Computed values

Au6AgSn8 [R-3], (0001) face, 12.5 Å film by PET-OMat-S (machine-learned potential) → surface energy 0.23 J/m2
Y2Ni3B6 [Cmmm], (010) face, 12.9 Å film by LDA → calculated band gap 0.00 eV
CuInTeS [P1] by B3LYP+SOC → volume 27.3 Å³/atom
MgAg2GeO4 [I-4], Au at the Mg position (Au_Mg), 1 in 4 by PBEsol → substitution energy 6.47 eV
NaAlP2Se6 [C2], 2D sheet, 1 layer by HSE06+D3 → electron affinity 3.57 eV
La2NBi [P4/nmm], (100) face, 9.5 Å film by HSE06 → calculated band gap 0.89 eV
InGa4Al [C2/m], (100) face, 6.8 Å film by HSE06 → work function 4.21 eV
ordered Sc0.2Al0.8N [Immm] by DD-RSH-CAM → calculated band gap 3.77 eV [lab value: Sc0.2Al0.8N (wurtzite, P63mc): band gap = 5.4 eV (film, optical absorption)]
Ru2Al11Pb [P1], far pair by HSE06 (remark: doubtful: the average over energy may be far from the value at the Fermi level itself, and can even change the other way) → density of states within about 0.4 eV of the Fermi level 0.239 states/eV per atom
stannite Cu2HgSnSe4 [I-42m], Re substituting for Sn, 1 in 4 by PBEsol → substitution energy 2.36 eV
Cs2AgAuTe2 [P-6m2], K at the Cs position (K_Cs), 1 in 8 by N12 → substitution energy 0.17 eV
Pt2CuZn [I4/mmm], (100) face, 5.9 Å film by r2SCAN+SOC → density of states within about 0.2 eV of the Fermi level 0.485 states/eV per atom
CdHg2STe2 [Cmc2_1], (010) face, 7.7 Å film by LDA (remark: doubtful: it includes the strain energy of another functional's geometry) → surface energy 0.27 J/m2
Zn13Al2 [R-3m], neutral interstitial Al (Al_i), 30-atom cell by HISS → density of states within about 0.4 eV of the Fermi level 0.187 states/eV per atom
β-Si3N4, Ir at the Si position (Ir_Si), 1 in 18 by PBEsol → substitution energy 7.55 eV
Cr2Nb2C3Si [P3m1], Sn at the Si position (Sn_Si) (12-fold site), 16.7% Sn by mBEEF → density of states within about 0.4 eV of the Fermi level 0.408 states/eV per atom, spin polarisation near the Fermi level 19.86 %, net spin moment of the cell 26.58 μB, largest spin moment on one atom 2.452 μB
Hg2Zn3S3Te2 [Cm] by r2SCAN → volume 25.3 Å³/atom
YHf2N3 [C2/m] by HSE06 → density of states within about 0.4 eV of the Fermi level 0.205 states/eV per atom
HgZn2SeTe2 [P1], neutral vacant Te site (Va_Te) (site 1 of 4), 24-atom cell, from the pure elements by r2SCAN+D3(BJ)-ATM → formation energy 1.81 eV
Rh2Cu2Zn3 [R-3m], (0001) face, 12.0 Å film by MS-PBEl → work function 4.50 eV
Co2FeSi [Fm-3m], Cd substituting for Co, 1 in 16 by r2SCAN → density of states within about 0.4 eV of the Fermi level 0.484 states/eV per atom, spin polarisation near the Fermi level -43.89 %, net spin moment of the cell 46.12 μB, largest spin moment on one atom 3.085 μB
Nb4O5 [P4_2/nmc], As at the O position (As_O) (site 2 of 2), 1 in 20 by MACE-MPA-0 (machine-learned potential) → substitution energy 5.75 eV
Ga6NP3As2 [Pm], Zn at the Ga position (Zn_Ga) (site 5 of 6), 1 in 12 by r2SCAN+D3(BJ) → calculated widest gap near the Fermi level 0.286 eV, calculated gap between filled and empty levels 0.000 eV
Mg2Ag3PdZn2 [Fmmm] by r2SCAN → formation energy -0.24 eV/atom
Ca3VN3 [Cmcm], Pb substituting for V, 1 in 4 by r2SCAN → calculated gap between filled and empty levels 0.214 eV
Au2AgTe4 [C2/c], neutral Au interstitial, 28-atom cell by TM → density of states within about 0.4 eV of the Fermi level 0.400 states/eV per atom
ordered KTe0.5Se1.5 [P2_1/c], (001) face, 6.3 Å film by GAM (remark: doubtful: it includes the strain energy of another functional's geometry) → surface energy 0.12 J/m2
V2RhGa [I4/mmm], In at the Ga position (In_Ga), 1 in 8 by vdW-DF-C09 → density of states within about 0.4 eV of the Fermi level 0.793 states/eV per atom
Li2LaBiSe4 [P2/m], Sb at the Se position (Sb_Se) (next to 2 Bi, 1 La and 3 Li), 1 in 16 by PBEsol → substitution energy 2.19 eV
SrAu5Zn [I-4m2], (100) face, 3.6 Å film by r2SCAN → mean distance to the nearest neighbour 2.789 Å, distance between the film's outermost nuclei 2.748 Å, shortest distance between two atoms 2.615 Å
TaNb14Sn [P4/mmm], neutral Nb vacancy (site 2 of 5), 32-atom cell by r2SCAN → density of states within about 0.4 eV of the Fermi level 1.026 states/eV per atom
K2SrTa2O7 [I4/mmm], P substituting for O (site 1 of 3), 1 in 14 by HSE06 → calculated widest gap near the Fermi level 1.354 eV, calculated gap between filled and empty levels 0.000 eV [lab value: undoped K2SrTa2O7 (I4/mmm): band gap = 3.8 eV (powder, diffuse reflectance)]